{"formula": "Ni4Cu3", "sg": "I4/mmm", "xc": "EAM (force field)", "remark": "without LO-TO splitting", "maximum zone-center phonon frequency (no LO-TO splitting) [cm^-1]": 276}
{"formula": "AuGa4Sb", "sg": "R-3m", "xc": "r2SCAN+SOC", "density of states within about 0.2 eV of the Fermi energy [states/eV per atom]": 0.378}
{"formula": "columbium carbide", "sg": "Immm", "xc": "LAK", "density of states within about 0.4 eV of the Fermi energy [states/eV per atom]": 0.351}
{"formula": "Sr2Zn2As3", "sg": "C2/m", "case": "-1.2% biaxial strain in the (001) plane", "xc": "r2SCAN", "cell parameter a [Å]": 16.09, "unit-cell parameter b [Å]": 4.232, "c lattice constant [Å]": 11.98, "density ρ [g/cc]": 5.326, "mean nearest-neighbour distance [Å]": 2.689, "distance from strontium to the closest atom in its first coordination shell [Å]": 3.063, "experiment": "Sr2Zn2As3 (C2/m): a = 16.212, b = 4.275, c = 11.955 Å (on the paper's own axes)"}
{"formula": "K2Ga2As3", "sg": "P21/c", "case": "+0.75% uniaxial strain along [100]", "xc": "HSE06", "cell parameter a [Å]": 13.95, "unit-cell parameter b [Å]": 6.776, "c lattice constant [Å]": 15.76, "density ρ [g/cc]": 3.946, "mean nearest-neighbour distance [Å]": 2.702, "distance from potassium to the closest atom in its first coordination shell [Å]": 3.168, "experiment": "K2Ga2As3 (P21/c): a = 13.782, b = 6.739, c = 15.644 Å (diffraction structure determination, on the paper's own axes)"}
{"formula": "Pb2CdSnTe4", "sg": "P-1", "xc": "BEEF-vdW", "remark": "doubtful", "density of states within about 0.4 eV of the Fermi energy [states/eV per atom]": 0.178}
{"formula": "SrLaVO4", "sg": "Cmcm", "xc": "r2SCAN", "magnetic moment [μB per atom]": 0.3}
{"formula": "cubic Laves phase erbium dialuminide", "case": "+2.4% biaxial strain in the (001) plane", "xc": "PBEsol", "atomic volume [Å3/atom]": 20}